Simulation summary

CaYCuCl6 [C2]; r²SCAN+rVV10; calculated band gap 3.01 eV
SrPb(BO3)2 [R-3], start: r²SCAN; GW (G0W0 from r²SCAN); calculated band gap 4.38 eV
Mg2SiS4 [Fd-3m]; r²SCAN+rVV10; energy of formation -1.21 eV/atom
Cu2CdI4 [I-42m]; HSE06+D3; net moment 0.00 μB/atom
H in Pd with 200 ppm vacancies at 25 °C and +0.6 GPa; DFT-PBE (remark: positive pressure is hydrostatic tension); migration barrier 0.246 eV; trap's binding energy 0.148 eV
Zn-doped GaSb (10^18.87 cm⁻³) grown at 400 °C with an anion share of 0.5; our DFT code (r²SCAN) (remark: an upper limit); log10 of the compensating charge per cm³ 12
Ba4Ge4H [Pmmn]; r²SCAN+rVV10; volume 29.6 Å³/atom
PrNi2Si2 [I4/mmm]; DFT-r2SCAN; volume 15.8 Å³/atom; vs experimental value: volume = 15.72 Å³/atom (diffraction)
alpha-NaOH [Cmcm]; DFT-HSE06; calculated band gap 4.81 eV
LaMgIrSn2 [P4/nmm], (0 0 1) face; learned potential, on a structure that it relaxed and DFT didn't; adsorption energy of C by a learned potential, which relaxed the structure 2.62 eV; adsorption energy of CH3 by a learned potential, which relaxed the structure 0.52 eV; adsorption energy of C less that of CH3 by a learned potential, which relaxed the structure 2.10 eV
CuReO4 [I-4]; DD-r²SCANH with spin-orbit coupling; excess of the least direct gap over the band gap by DD-r2SCANH 0.00 eV
YWTc2 [Fm-3m]; r²SCAN+rVV10; density 11.65 g/cm³; energy above competing phases 202 meV/atom; cohesive energy 6.43 eV/atom; states at Fermi level 0.88 per eV per atom
Ce4B2C3N [Amm2], (0 0 1) face; r²SCAN+rVV10; surface energy 1.05 J/m2
Be ZIF with F at position 2 and Cl at 4 and 5; our DFT code (PBE-D4); refractive index 1.501; static permittivity 2.51; largest sphere that fits 7.38 Å
MgAl2S4 [Pc]; DFT-PBEsol; volume 21.7 Å³/atom; vs experimental value: MgAl2S4 (Pnma): volume = 19.10 Å³/atom (diffraction)
high-temperature tetragonal niobium oxyphosphate; DFT-PBEsol; net moment 0.00 μB/atom
TiNbMoB6 [P-6m2], hydrogen at an interstitial site; DFT-PBEsol; binding energy of one added H atom -1.93 eV; volume that one added H atom takes up 2.7 Å³; change of the cell's net moment with one H atom added 0.00 μB
NaRu6P4 [P-6m2]; DFT-r2SCAN; calculated band gap 0.00 eV
CeRh3B2 [P6/mmm], (11-21) face; DFT-PBE; surface energy 1.75 J/m2
LiBi3O6 [R3]; r²SCAN+rVV10; density 8.75 g/cm³; cohesive energy 3.97 eV/atom
fluorite-type PtSn2, (1 1 0) face; r²SCAN+rVV10; surface energy 0.85 J/m2
Cs2PbI2Cl2 [I4/mmm]; r²SCAN+rVV10; volume 42.9 Å³/atom
KSmSe2 [R-3m]; r²SCAN+rVV10; volume 29.8 Å³/atom
AlSb on +0.3%-strained Ge5Sn3 (anion first); DFT-PBEsol; size of the barrier's strain 2.28 %
PbInF7 [P21]; r²SCAN+rVV10; net moment 0.00 μB/atom
lithium potassium tungstate [P63]; DFT-r2SCAN; energy of formation -2.39 eV/atom
SrScGe [I4/mmm]; DFT-PBE; volume 27.6 Å³/atom
Ag3Pd/Pd/Re(0001) at 150 °C; VASP (RPBE); lowest exchange energy with the second layer 0.75 eV; CO adsorption energy -0.916 eV; M-CO stretch of atop CO 412 cm⁻¹; C-O stretch of atop CO 2041 cm⁻¹
LaAuAs2 [Pnma], (310) surface; r²SCAN+rVV10; work function 4.29 eV
LiZr4Se5 [R3m]; DFT-r2SCAN; calculated band gap 0.00 eV
CN|Ge1Si1|H with 6×10¹² holes per cm²; our DFT code (LDA, rigid bands); Stark shift of the gap 31 meV
SiO2: α-quartz with 1 N and 1 O added, structure a8b9a8; our DFT code (PBEsol); energy from the start -0.64 eV